PET-OMat-S (machine-learned potential) predicts that Al3P2Sb (space group Imm2) has a volume per atom of 23.6 Å3/atom.

DFT-r2SCAN gives NiIn₆Bi₂ (space group P6̄2m) a volume per atom of 25.8 Å3/atom.

SevenNet-0 (machine-learned potential) gives Cs₂RbScF₆ (space group Fm3̄m) a volume per atom of 21.6 Å3/atom.

DFT-PBEsol predicts that Ga₅PAs₂Sb₂ (space group Cm) has a volume per atom of 24.3 Å3/atom.

DFT-r2SCAN predicts that Rh₂AlGa (space group P2₁) has a volume per atom of 13.9 Å3/atom.

SevenNet-l3i5 (machine-learned potential) gives Nb₂WCo₄Cu (space group Pmmm) a volume per atom of 13.1 Å3/atom.

DFT-PBEsol predicts that K₂TeSe₃ (space group P2₁/c) has a volume per atom of 34.5 Å3/atom.

PET-MAD-S 1.6 (machine-learned potential) predicts that Zr₃Nb₂N₅ (space group C2/m) has a volume per atom of 11.7 Å3/atom.

PET-OMat-S (machine-learned potential) gives Cd5STeSe3 (space group Pm) a volume per atom of 30.3 Å3/atom.

Experimentally, KBF4 (Pnma) has a volume of 13.90 Å³/atom (diffraction). DFT-HSE06 predicts that barite-type potassium fluoroborate has a volume per atom of 14.3 Å3/atom.

DFT-PBEsol predicts that Sc₆Cd₅Si (space group Cmmm) has a volume per atom of 20.4 Å3/atom.

DFT-PBEsol predicts that Cs₄ZnAs₂ (space group R3̄m) has a volume per atom of 43.7 Å3/atom.

DFT-PBEsol predicts that Ru2Co (space group P-6m2) has a volume per atom of 12.4 Å3/atom.

DFT-PBEsol predicts that Ga₃AlPAs₃ (space group Pmm2) has a volume per atom of 22.1 Å3/atom.

r2SCAN+D3(BJ) gives HfTeSe4 (space group C2/m) a volume per atom of 26.7 Å3/atom.

MACE-MPA-0 (machine-learned potential) predicts that V₈Co (space group I4/mmm) has a volume per atom of 13.0 Å3/atom.

DFT-PBEsol predicts that Cs₂La₂Bi₂S (space group I4/mmm) (remark: doubtful: it relaxed to a cell whose proportions differ from the given one's by over 8%) has a volume per atom of 42.2 Å3/atom.

DFT-PBEsol predicts that Sc₂Pd₂Ge₃ (space group Cmcm) has a volume per atom of 17.2 Å3/atom.

HISS predicts that LaCuHf₂N₄ (space group Cmcm) has a volume per atom of 12.6 Å3/atom.

DFT-r2SCAN predicts that MnV₂Co₄Ga (space group I4mm) has a volume per atom of 11.8 Å3/atom.

DFT-PBEsol predicts that Fr₂TaOCl₅ (space group I4mm) has a volume per atom of 30.5 Å3/atom.

DFT-r2SCAN predicts that ZrCoNiZn (space group F-43m) has a volume per atom of 13.6 Å3/atom.

DFT-r2SCAN predicts that In2Sb4O8BrCl (space group I4/mmm) has a volume per atom of 15.5 Å3/atom.

PET-OMat-S (machine-learned potential) gives ZrAuGa (space group P6₃mc) a volume per atom of 18.9 Å3/atom.

DFT-r2SCAN predicts that Cs₂PdSb₂ (space group Cmcm) has a volume per atom of 40.1 Å3/atom.

DFT-PBEsol predicts that IrGaGe₂ (space group Cmcm) has a volume per atom of 16.4 Å3/atom.

DFT-PBEsol gives Ba₂Au₃ (space group R3̄m) a volume per atom of 30.4 Å3/atom.

rVV10 predicts that ScBiTe₃ (space group R3m) has a volume per atom of 33.2 Å3/atom.

DFT-r2SCAN predicts that Ru₂CoAl₂ (space group I4/mmm) has a volume per atom of 13.3 Å3/atom.

GFN1-xTB (tight binding) gives Pt16BiSb (space group C2/m) a volume per atom of 17.0 Å3/atom.

DFT-PBEsol predicts that ZrPb (space group Pnma) has a volume per atom of 23.9 Å3/atom.

DFT-r2SCAN predicts that Fr6H2Br3F (space group Cm) has a volume per atom of 41.9 Å3/atom.